Simulation summary

monoclinic I₈Pd₄SeTe₃ (Cm) was studied in r2SCAN+D3(BJ), where its ΔH_f equals -0.43 eV atom⁻¹.

As measured, unstrained O2Ti (I41/amd) has an optical gap of 3.2 eV (the edge, not the first allowed direct transition, at room temperature, by optical absorption). Within HSE06, anatase O₂Ti ([001], [110] shear strain component = +0.75%) is found to have a calculated band-gap energy of 3.70 eV.

trigonal Br₆LaNaPb (P3) was studied in MACE-MPA-0 (machine-learned potential), where its volume equals 29.7 Å^3/atom.

Within LDA, monoclinic B₃Fe₄ (C2/c) ([001], [010] shear strain component = +4.5%) is found to have a net spin moment of 0.94 μB per atom.